* Sr₂HgS₃ in I4/mmm, #139: r2SCAN+rVV10 incompressibility 57 GPa
* InSn₂Sb in R3m, #160: r2SCAN incompressibility 42 GPa
* MgAl₂SnP₄ in I4̄, #82: r2SCAN incompressibility 76 GPa
* Li₂CuH₃ in Immm, #71: r2SCAN incompressibility 46 GPa
* MgNiO₂ in Imma, #74: r2SCAN+U incompressibility 189 GPa
* LiTe3 in Im-3m: r2SCAN+rVV10 incompressibility 46 GPa
* NaCuO₂ in Pmmn, #59: r2SCAN+U incompressibility 73 GPa
* Ti₄SiC₃ in P6₃/mmc, #194: r2SCAN incompressibility 206 GPa
* Sc₂MgO in R3̄m, #166: r2SCAN incompressibility 81 GPa
* DyCuO₃ in Pnma, #62: r2SCAN+U+rVV10 incompressibility 197 GPa
* CaPb₄Te₅ in C2/m, #12: r2SCAN+rVV10 incompressibility 44 GPa
* SrScSi in P4/nmm, #129: PBEsol incompressibility 46 GPa
* PdTl in P6₃/mmc, #194: r2SCAN incompressibility 86 GPa
* AlSiO2N in Pca21: r2SCAN incompressibility 109 GPa
* θ-CuGa₂ in P4/mmm, #123: r2SCAN+rVV10 incompressibility 100 GPa
* Ag₃Sc₇O₁₂ in P3̄1m, #162: r2SCAN+rVV10 incompressibility 130 GPa
* KInBi in P4/nmm, #129: r2SCAN+rVV10 incompressibility 21 GPa
* K₂Cu₃Se₃ in C2/m, #12: r2SCAN+rVV10 incompressibility 35 GPa
* VO₂ in C2/m, #12: r2SCAN incompressibility 187 GPa; vs experimental value: VO2 (monoclinic M1, P21/c): bulk modulus = 194 GPa (single crystal, 300 K, single-crystal XRD equation of state)
* CsPt₉CuSiAs₂ in Amm2, #38: r2SCAN incompressibility 95 GPa
* NiRuAl₂ in P4/mmm, #123: r2SCAN incompressibility 202 GPa
* PbThMo10Re2Se4S12 in P-1: r2SCAN incompressibility 91 GPa
* Cs4AgCdSnSb in Cm: r2SCAN+rVV10 incompressibility 15 GPa
* CuAlAs4 in P41: r2SCAN incompressibility 70 GPa